1. PdNiSi2 in Pmc21: PBEsol formation energy per atom -0.6 eV atom⁻¹
2. sodium aluminum oxide (Na$_{7}$Al$_{3}$O$_{8}$) in P-1: PBEsol formation energy per atom -2.2 eV atom⁻¹
3. HfCl4 in P2/c: PET-MAD-S 1.6+D3(BJ) (machine-learned potential) formation energy per atom -2.2 eV atom⁻¹; vs experimental value: formation enthalpy -991.9 kJ/mol (298 K)
4. lanthanum tantalum oxide (LaTa$_{3}$O$_{9}$) in C2/m: PBEsol formation energy per atom -3.1 eV atom⁻¹
5. barium scandium tantalum oxide (Ba$_{2}$ScTaO$_{6}$) in Amm2: PBE formation energy per atom -3.1 eV atom⁻¹
6. Zn5CdS2Se4 in R3: PBEsol formation energy per atom -0.7 eV atom⁻¹
7. B27 SiTi: PBEsol (remark: doubtful: it includes the strain energy of another functional's geometry) formation energy per atom -0.9 eV atom⁻¹; vs experimental value: formation enthalpy -39.2 kcal/mol, or -0.85 eV/atom (298 K)
8. Be₂Zn₃SeSTe₃ in #6: PET-MAD-S 1.6 (machine-learned potential) formation energy per atom -0.7 eV atom⁻¹
9. Sr2HfTiO6 in I4/m: PBEsol formation energy per atom -3.3 eV atom⁻¹
10. Ge$_{5}$SiSn$_{2}$ in Ima2: PBEsol (remark: doubtful: it includes the strain energy of another functional's geometry) formation energy per atom 0.1 eV atom⁻¹
11. titanium vanadium tungsten nitride (TiV$_{2}$W$_{3}$N$_{6}$) in Imm2: LDA (remark: doubtful: it includes the strain energy of another functional's geometry) formation energy per atom -1.3 eV atom⁻¹
12. beta-N$_{4}$Si$_{3}$: LDA (remark: doubtful: it includes the strain energy of another functional's geometry) formation energy per atom -1.5 eV atom⁻¹; vs experimental value: formation enthalpy -828 kJ/mol (powder, 298.15 K, fluorine combustion calorimetry)
13. SnSTe in P3m1: r2SCAN+D3(BJ) (remark: doubtful: it includes the strain energy of another functional's geometry) formation energy per atom -0.3 eV atom⁻¹
14. Cl$_{3}$In$_{4}$N$_{3}$ in Cm: LDA (remark: doubtful: it includes the strain energy of another functional's geometry) formation energy per atom -0.3 eV atom⁻¹
15. In4As2PSb in I-4: r2SCAN (remark: doubtful: it includes the strain energy of another functional's geometry) formation energy per atom -0.3 eV atom⁻¹
16. tantalum tungsten nitride (TaWN$_{2}$) in Pmn2$_{1}$: PBEsol formation energy per atom -0.6 eV atom⁻¹
17. CsCl-type LiPd in Pm-3m: PBE formation energy per atom -0.4 eV atom⁻¹
18. GeSiS3O in P1: PBE formation energy per atom -0.8 eV atom⁻¹
19. lithium platinum hydride (Li$_{2}$PtH$_{4}$) in I4/mmm: r2SCAN formation energy per atom -0.5 eV atom⁻¹
20. thortveitite-type As$_{2}$Mg$_{2}$O$_{7}$ in C2/m: revTPSS (remark: doubtful: it includes the strain energy of another functional's geometry) formation energy per atom -1.9 eV atom⁻¹
21. Ca$_{3}$GeO in Imma: SevenNet-0 (machine-learned potential) formation energy per atom -1.6 eV atom⁻¹
22. PdTaNbS6, sheet: PET-OMAD-S (machine-learned potential) formation energy per atom -0.9 eV atom⁻¹
23. NbMoW2Te8 in Pm: PBE+D3(BJ) formation energy per atom -0.2 eV atom⁻¹
24. cadmium zinc telluride (CdZnTe$_{2}$) in R3m: PBE formation energy per atom -0.4 eV atom⁻¹
25. CdZn3S2Se2 in P3m1: LDA formation energy per atom -0.7 eV atom⁻¹
26. BiSbTe$_{3}$ in Cm, nanosheet, 1 layer: PBE+D3(BJ) formation energy per atom 0.1 eV atom⁻¹
27. NbS$_{4}$Sb in P2/m: r2SCAN+D3(BJ)-ATM+SOC (remark: doubtful: it includes the strain energy of another functional's geometry) formation energy per atom -0.8 eV atom⁻¹
28. Rb2NiF6 in Fm-3m: PBEsol formation energy per atom -2.2 eV atom⁻¹
29. AsFMo in R3m, nanosheet, 1 layer: LDA formation energy per atom -1.0 eV atom⁻¹
30. AlAs$_{4}$In$_{5}$Sb$_{2}$ in C222: SevenNet-l3i5 (machine-learned potential) formation energy per atom -0.2 eV atom⁻¹
31. AsO$_{4}$Sb in P2$_{1}$/m: SevenNet-0+D3(BJ) (machine-learned potential) formation energy per atom -1.3 eV atom⁻¹
32. As$_{2}$In$_{6}$PSb$_{3}$ in Cm: revPBE (remark: doubtful: it includes the strain energy of another functional's geometry) formation energy per atom 0.0 eV atom⁻¹